{"compound": "tetragonal sodium manganese antimonide (NaMnSb)", "space_group": "P4/nmm", "system": "under uniaxial strain of -1.5% in the [100] direction", "method": "PBEsol", "magnetic moment [μB per atom]": 0.00}
{"compound": "orthorhombic Mn2MgSe2Te", "space_group": "Imm2", "system": "with the lattice vectors of MgZn2Se2Te", "method": "LDA", "magnetic moment [μB per atom]": 1.66}
{"compound": "FeCuC5N6O", "space_group": "I4mm", "system": "-2.4% biaxial strain in the (001) plane", "method": "PBEsol+U", "magnetic moment [μB per atom]": 0.07}
{"compound": "trigonal lithium chromium oxide (Li2CrO2)", "space_group": "P-3m1", "method": "PBEsol+U", "remark": "not the ground state", "magnetic moment [μB per atom]": 0.60}
{"compound": "wolframite-type nickel molybdate", "system": "-3% (001) biaxial strain", "method": "r²SCAN", "remark": "not the ground state", "magnetic moment [μB per atom]": 0.33}
{"compound": "Hf4PtCo", "space_group": "P4/mmm", "method": "HSE06", "magnetic moment [μB per atom]": 0.21}
{"compound": "hexagonal vanadium ditelluride", "space_group": "P-6m2", "system": "with the lattice vectors of MoTe2", "method": "rVV10", "magnetic moment [μB per atom]": 0.33}
{"compound": "orthorhombic Hf-Ag-Ni-Cu compound HfAgNiCu", "space_group": "Pmmm", "system": "with the lattice vectors of HfRhNiCu", "method": "PBEsol", "magnetic moment [μB per atom]": 0.00}
{"compound": "monoclinic cobalt vanadium sulfide (CoV2S6)", "space_group": "C2/m", "method": "HISS", "magnetic moment [μB per atom]": 0.11}
{"compound": "cubic Ti-Co-Ga compound Ti2CoGa", "space_group": "F-43m", "method": "OFR2", "magnetic moment [μB per atom]": 0.50}
{"compound": "YCo2P2", "space_group": "I4/mmm", "system": "-2.4% biaxial strain in the (100) plane", "method": "PBEsol", "magnetic moment [μB per atom]": 0.23}
{"compound": "tetragonal Hf-Ti-Li compound HfTi2Li3", "space_group": "P4/mmm", "method": "LDA", "magnetic moment [μB per atom]": 0.00}
{"compound": "CrCu4In", "space_group": "F-43m", "method": "LDA", "magnetic moment [μB per atom]": 0.56}
{"compound": "trigonal CrWSi2C4", "space_group": "P3m1", "method": "OFR2", "magnetic moment [μB per atom]": 0.27}
{"compound": "Fe5Ru", "space_group": "Cmmm", "method": "rev-vdW-DF2", "magnetic moment [μB per atom]": 2.09}
{"compound": "CaFeOS", "space_group": "P21", "system": "+2.4% biaxial strain in the (100) plane", "method": "TASK", "magnetic moment [μB per atom]": 0.00}
{"compound": "trigonal Mn3MgSe3Te", "space_group": "P3m1", "method": "PBEsol+SOC", "remark": "not the ground state", "magnetic moment [μB per atom]": 1.86}
{"compound": "CrCdInF6", "space_group": "P312", "system": "on the lattice of MoCdInF6", "method": "MS-PBEl", "magnetic moment [μB per atom]": 0.33}
{"compound": "orthorhombic Mg-Mn-Pt compound MgMnPt2", "space_group": "Pmmm", "system": "under uniaxial strain of +2.25% in the [110] direction", "method": "PBEsol", "magnetic moment [μB per atom]": 0.00}
{"compound": "rhombohedral manganese calcium selenide (MnCaSe2)", "space_group": "R-3m", "method": "HSE06", "remark": "not the ground state", "magnetic moment [μB per atom]": 1.25}
{"compound": "tetragonal FeK2GeTe4", "space_group": "I-42m", "system": "under uniaxial strain of +1% in the [001] direction", "method": "r2SCAN+rVV10", "magnetic moment [μB per atom]": 0.50}
{"compound": "orthorhombic iron nickel boride (Fe3NiB2)", "space_group": "Fmm2", "method": "r²SCAN", "magnetic moment [μB per atom]": 1.23}
{"compound": "stannite copper manganese tin sulfide", "method": "HSE06", "magnetic moment [μB per atom]": 0.62, "expt.": "saturation moment per atom = 0.5875 μB (in a saturating field, 1.4 K, vibrating-sample magnetometry)"}
{"compound": "antiperovskite HgMn3N", "space_group": "Pm-3m", "method": "HSE06", "remark": "not the ground state", "magnetic moment [μB per atom]": 2.42}
{"compound": "tetragonal Ti-Rh-Ni compound TiRhNi2", "space_group": "P4/mmm", "method": "LDA", "magnetic moment [μB per atom]": 0.02}
{"compound": "orthorhombic Hf-Mn-V-Pt compound Hf2MnVPt4", "space_group": "Cmmm", "method": "BLYP+SOC", "magnetic moment [μB per atom]": 0.65}
{"compound": "monoclinic HgMnSr2O2Se2", "space_group": "Cm", "method": "PBEsol", "magnetic moment [μB per atom]": 0.00}
{"compound": "cubic Ti-Cr-Ni-Al compound TiCrNiAl", "space_group": "F-43m", "system": "under uniaxial strain of -2.4% in the [001] direction", "method": "AM05", "magnetic moment [μB per atom]": 0.27}
{"compound": "monoclinic Cu2Ge3O8", "space_group": "C2/m", "method": "HSE06", "remark": "not the ground state; doubtful: two programs disagree under PBEsol", "magnetic moment [μB per atom]": 0.15}
{"compound": "tetragonal Ti-Cu-Pd compound Ti2CuPd5", "space_group": "I4/mmm", "system": "-2.4% (001) biaxial strain", "method": "r²SCAN", "remark": "doubtful: two programs disagree under PBEsol", "magnetic moment [μB per atom]": 0.15}
{"compound": "cubic Co-Cu-Sn compound CoCu4Sn", "space_group": "F-43m", "method": "WC", "remark": "not the ground state; doubtful", "magnetic moment [μB per atom]": 0.23}
{"compound": "V3Mo3Ni2", "space_group": "R32", "method": "HSE06", "remark": "doubtful: the cell isn't fully relaxed", "magnetic moment [μB per atom]": 0.47}